Simulation summary

Q: What does DFT-HSE06 give for WPtRh [P4/nmm] (on the lattice of WPtCu)?
A: The theoretical band gap is 0.00 eV.

Q: What does DFT-HSE06 give for K3RbBeAs2 [R3m] (at the lattice parameters of K3RbBeP2)?
A: The theoretical band gap is 1.72 eV.

Task: estimate the DSH result for Mg2STe [R3m].
Answer: theoretical band gap 2.87 eV

Q: What does DD-RSH-CAM give for SrCa3Te2S2 [Cmmm]?
A: The theoretical band gap is 3.28 eV.

Task: estimate the DD-PBE0 result for TeO3 (tellurium(VI) oxide) [R-3c] (uniaxially strained by -0.8% along [0001]).
Answer: theoretical band gap 3.26 eV
When unstrained TeO3 (VF3-type rhombohedral (phase I, beta-TeO3), R-3c) is measured, the band gap is 3.25 eV (powder).

Task: estimate the DFT-HSE06 result for In3AlAs2Sb2 [P3m1] (uniaxially strained by +1% along [0001]).
Answer: theoretical band gap 0.00 eV

Q: What does TASK give for HfTiSn2C4 [P3m1] (biaxially strained by -1% in the (11-20) plane)?
A: The theoretical band gap is 1.64 eV.

Task: estimate the DFT (LDA) result for Mg2CdHgSe4 [Pm].
Answer: theoretical band gap 0.71 eV

Q: What does DFT (LDA) give for SrHfO3 [R-3] (+2% biaxial strain in the (0001) plane)?
A: The theoretical band gap is 4.29 eV.
Measurements on unstrained SrHfO3 (cubic perovskite, Pm-3m) find a band gap of 6.1 eV.

Task: estimate the TASK result for Hg2Ga2O5 [R3m].
Answer: theoretical band gap 0.00 eV

Q: What does DFT (LDA) give for Ba2PdO3 [Immm]?
A: The theoretical band gap is 0.00 eV.

Q: What does AM05 give for Sc5GaN6 [Pmmm]?
A: The theoretical band gap is 0.22 eV.

Task: estimate the HISS result for In2BNP2 [Cm] (uniaxially strained by -1.5% along [001]).
Answer: theoretical band gap 0.89 eV

Q: What does vdW-DF-cx give for SrCaCd2 [Amm2]?
A: The theoretical band gap is 0.00 eV.

Q: What does GW (G0W0@HSE06) give for Sc2InAlN4 [Pm] (+1% biaxial strain in the (010) plane)?
A: The theoretical band gap is 3.09 eV.

Q: What does HISS give for P4Se4Br3Cl [Cm]?
A: The theoretical band gap is 1.56 eV.

Q: What does HSE12s give for NaBiSe2 [R-3m]?
A: The theoretical band gap is 1.66 eV.

Task: estimate the DFT-HSE06 result for HfZrS2Te2 [P3m1] (remark: doubtful).
Answer: theoretical band gap 0.26 eV

Task: estimate the DD-r²SCANH result for Cd3In3P3Se2S [Cm] (under 0.5 GPa pressure).
Answer: theoretical band gap 1.72 eV

Task: estimate the DFT-r2SCAN result for In [I4/mmm] (+1.6% uniaxial strain along [110], other dimensions held).
Answer: theoretical band gap 0.00 eV
In the lab, unstrained In (I4/mmm) shows a band gap of 0 eV (a metal, no gap).

Task: estimate the DD-r²SCANH result for Zn3Se2Te [Imm2].
Answer: theoretical band gap 2.41 eV

Task: estimate the SCAN0 result for NaHS (sodium sulfhydrate) [I4/m].
Answer: theoretical band gap 5.02 eV

Q: What does DFT-r2SCAN give for Ga2O3 [Pbcn] (-2% uniaxial strain along [001])?
A: The theoretical band gap is 3.24 eV.
Experiment gives Ga2O3 (phase not stated) a band gap of 4.8 eV (native surface oxide on Ga).

Task: estimate the HSE06+D3(BJ) result for Sn2S2SeTe [P3m1] (+1% uniaxial strain along [1-100]).
Answer: theoretical band gap 0.00 eV